Simulation summary

| Formula | Symmetry | Case | lab value | Method | Remark | Result |
|---|---|---|---|---|---|---|
| antipolar orthorhombic zirconium(IV) oxide | - | (001) plane strained biaxially by -1.6% | unstrained ZrO2 (monoclinic, P21/c): smallest direct gap 5.3 eV (electron energy loss spectroscopy) | r2SCANh | - | computed E_g (direct) 5.299 eV |
| rhombohedral TaS2 (tantalum disulphide) | #166 | under an applied pressure of 4 GPa | TaS2 (Fmm2) at ambient pressure: volume 35.06 Å³/atom (diffraction) | r2SCAN+D3(BJ) | - | atomic volume 18 Å^3/atom |
| Sn2S3Se | P1 | - | - | HSE06+D3 | - | energy per atom referenced to the P-1 atomic arrangement 2.260 meV atom⁻¹ |
| Mg2SiSe4 | Fd-3m | - | - | PET-OMat-S (machine-learned potential) | - | lowest optical-branch frequency at the BZ center (negative for an imaginary mode) 70.27 cm-1 |
| tetragonal CaNi2GeSi | #129 | - | - | HISS | - | near-Fermi-level density of states (DOS, window half-width ≈ 0.2 eV) 0.325 states/eV per atom; G_VRH 55.18 GPa; Young's modulus (Voigt–Reuss–Hill average) 143.0 GPa; C11 212.8 GPa; C13 91.16 GPa; C33 168.4 GPa |
| tetragonal Cd2GeTe4 | #121 | - | - | MACE-MPA-0 (machine-learned potential) | without LO-TO splitting | top zone-centre optical mode 205 cm-1 |
| Nb2S3Te | - | sheet | - | r2SCAN | doubtful | WF 5.9 eV |
| monoclinic Cs4ZnCdSb2H2 | #6 | ε_[001] = -1%, uniaxial | - | r2SCAN | - | atomic volume 37 Å^3/atom |
| paramelaconite (Cu4O3) | - | - | a = 5.837, c = 9.932 Å (paramelaconite), density 6.04 g/cm³ (paramelaconite, tetragonal) | r2SCAN | - | cell parameter a 5.803 Å; c-axis length 9.846 Å; crystal density 6.053 g/cc; mean nearest-neighbor separation 1.860 Å; shortest Cu–neighbor distance in the first coordination shell 1.827 Å; largest Cu–ligand distance in the first coordination shell 1.982 Å |
| monoclinic AgSi2Sb2As | #9 | - | - | PBEsol | - | formation enthalpy 0.2 eV atom⁻¹ |
| orthorhombic Cu2ZnGeTe4 | #40 | ε_[010] = +0.75%, uniaxial | - | HSE06 | - | computed energy band gap 0.3 eV |
| NbRhCoCu | F-43m | - | - | SCAN | - | computed energy band gap 0.0 eV |
| KYbS2 | P63/mmc | - | KYbS2 (R-3m): volume 24.70 Å³/atom (301 K, diffraction) | MACE-MPA-0 (machine-learned potential) | doubtful: it relaxed to a cell whose proportions differ from the given one's by over 8% | atomic volume 27 Å^3/atom |
| trigonal Li2ThBi2 | #164 | under an applied pressure of 2 GPa | - | PBEsol | - | electron effective mass m* 0.30 m0 |
| V3FeAl2C2 | P3m1 | +2% biaxial strain in the (0001) plane | - | PBEsol | - | atomic volume 12 Å^3/atom |
| rhombohedral V2WCr2 | #166 | - | - | PBEsol+DMFT | - | maximum dynamically screened moment of a d shell in the paramagnetic state 0.137 Bohr magnetons; max. instantaneous d moment 1.986 Bohr magnetons; quasiparticle mass enhancement factor m*/m_b 1.201 |
| tetragonal SrSnO3 | I4/mcm | - | - | LDA | - | median photon energy of the optical transitions 8.588 eV |
| FeCo3Ni3 | R3m | - | - | r2SCAN | - | near-Fermi-level density of states (DOS, window half-width ≈ 0.2 eV) 0.988 states/eV per atom; near-E_F spin polarization -73.69 %; largest on-site spin moment 2.744 Bohr magnetons |
| Ba2FeTaO6 | Fm-3m | P4/mmm order with 100% unlike pairs | - | PBEsol | not the ground state | largest on-site spin moment 3.945 Bohr magnetons; relative energy vs. the P4/mmm ordering with 33% heteroatomic pairs -7.624 meV atom⁻¹ |
| monoclinic K2CdCl4 | #12 | - | - | PBEsol | - | θ_D from elastic constants 195.8 K |
| cubic Ca3CoO | #221 | - | - | PBEsol | doubtful | magnetization M 0.1 μB/atom |
| tetragonal SnGe2SiSe8 | #81 | under biaxial strain of +1% in the (100) plane, other dimensions fixed | - | PBEsol | - | ΔE vs. the undeformed cell 0.786 meV atom⁻¹; average of the two in-plane principal stresses (tension taken as positive) 0.502 GPa |
| rock-salt indium monophosphide | #225 | (001) plane strained biaxially by -0.5% | - | PET-MAD-S 1.6 (machine-learned potential) | - | ΔE vs. the undeformed cell 0.597 meV atom⁻¹; average of the two in-plane principal stresses (tension taken as positive) -0.923 GPa |
| rhombohedral TaV2CrN4 | #160 | - | - | PET-OMat-S (machine-learned potential) | - | G_VRH 110.4 GPa; Young's modulus (Voigt–Reuss–Hill average) 290.1 GPa; C11 406.7 GPa; C12 208.1 GPa; C13 192.9 GPa; C33 349.2 GPa |
| trigonal AlSiO3 | #162 | ε_[1-100] = +1%, uniaxial | - | SevenNet-l3i5+D3(BJ) (machine-learned potential) | - | atomic volume 11 Å^3/atom |
| cubic Mg6SnO8 | #225 | (001) plane strained biaxially by +1.5% | - | MACE-MPA-0 (machine-learned potential) | - | ΔE vs. the undeformed cell 3.001 meV atom⁻¹; average of the two in-plane principal stresses (tension taken as positive) 2.861 GPa |
| tetragonal Y2Ga2Ge2N | #139 | under an applied pressure of 5 GPa | - | PBEsol | - | near-Fermi-level density of states (DOS, window half-width ≈ 0.2 eV) 0.415 states/eV per atom |
| monoclinic RbAlP | #12 | at the lattice parameters of RbInP | - | PET-MAD-S 1.6 (machine-learned potential) | - | G_VRH 13.95 GPa; Young's modulus (Voigt–Reuss–Hill average) 32.32 GPa; Voigt-Reuss-Hill Poisson ratio ν_VRH 0.158; polycrystalline longitudinal elastic wave velocity v_l 3.550 km s⁻¹; transverse acoustic velocity v_T in polycrystalline form 2.262 km s⁻¹; θ_D from elastic constants 240.6 K |
| rhombohedral BaLa2Pt | #166 | - | - | PET-OMat-S (machine-learned potential) | - | C44 5.58 GPa; Voigt-Reuss-Hill Poisson ratio ν_VRH 0.332; polycrystalline longitudinal elastic wave velocity v_l 2.000 km s⁻¹; transverse acoustic velocity v_T in polycrystalline form 1.004 km s⁻¹; θ_D from elastic constants 96.42 K |
| Hg2SSe | I41/amd | - | - | PBEsol | - | computed energy band gap 0.0 eV |
| monoclinic Li2PbSnS2Se2 | #3 | - | - | r2SCAN | - | atomic volume 24 Å^3/atom |
| hexagonal ReFeGe | #194 | at the lattice parameters of MnFeGe | - | PBEsol | - | magnetization M 0.0 μB/atom |